LiCaAlF6 (P-31c); a hybrid's calculation of manganese's light (HSE06 ΔSCF on r2SCAN+U's structure, scaled to measurement); energy of Mn²⁺'s emission 2.456 eV
Ta11Al4 (P42/mnm), (211) surface; r2SCAN; surface energy 2.6 J/m2